Simulation summary

Formula & Space group & Case & Method & Result & lab value \\
\hline
Cd2SeTe & Pmc21 & - & GW (G0W0 from r²SCAN) & calculated widest gap near the Fermi level 1.266 eV; calculated gap between filled and empty levels 1.266 eV & - \\
WMo3STe7 & Cm & - & r2SCAN & calculated widest gap near the Fermi level 0.758 eV; calculated gap between filled and empty levels 0.758 eV & - \\
Pt₂SnS₄Se₂ & P3m1, No. 156 & neutral antisite Se on the Sn sublattice (Se_{Sn}), 36 atoms per supercell & PBEsol & calculated widest gap near the Fermi level 0.561 eV; calculated gap between filled and empty levels 0.561 eV & - \\
barium cadmium pyrophosphate (BaCdP₂O₇) & P-1, No. 2 & Lu dopant on a Ba site (Lu_{Ba}), on 1 of 4 sublattice sites & PBEsol & calculated widest gap near the Fermi level 3.437 eV; calculated gap between filled and empty levels 0.000 eV & - \\
KMnCl3 & P-1 & - & HSE06 & calculated widest gap near the Fermi level 5.516 eV; calculated gap between filled and empty levels 5.516 eV; largest spin moment on one atom 4.461 μB & KMnCl3 (α, Pnma): ordered moment = 4.6 μB (for Mn) \\
lead selenate (PbSeO₄) & P2₁/c, No. 14 & neutral O-site vacancy (V_{O}) (site 3 of 4), 24 atoms per supercell & HSE06 & calculated widest gap near the Fermi level 4.435 eV; calculated gap between filled and empty levels 4.435 eV & undoped PbSeO4 (P21/c): band gap = 4.3 eV (powder, diffuse reflectance) \\
KSrBrI2 & Cmcm & - & HSE06 & calculated widest gap near the Fermi level 4.831 eV; calculated gap between filled and empty levels 4.831 eV & - \\
Ti₂Al₂GeO₉ & C2/m, No. 12 & - & HSE06 & calculated widest gap near the Fermi level 3.918 eV; calculated gap between filled and empty levels 3.918 eV & - \\
SnZnGe₂O₇ & C2, No. 5 & - & HSE06 & calculated widest gap near the Fermi level 4.136 eV; calculated gap between filled and empty levels 4.136 eV & - \\
bismuth orthosilicate (Bi₄Si₃O₁₂) & I-43d, No. 220 & - & HSE06 & calculated widest gap near the Fermi level 5.331 eV; calculated gap between filled and empty levels 5.331 eV & optical gap = 4.35 eV (single crystal, transmission cut-off wavelength) \\
CaBa₂S₃ & P-3m1, No. 164 & - & B3LYP & calculated widest gap near the Fermi level 3.508 eV; calculated gap between filled and empty levels 3.508 eV & - \\
BaTiAs2O8 & C2/m & neutral As vacancy, 36-atom cell & r2SCAN & calculated widest gap near the Fermi level 1.645 eV; calculated gap between filled and empty levels 1.645 eV & - \\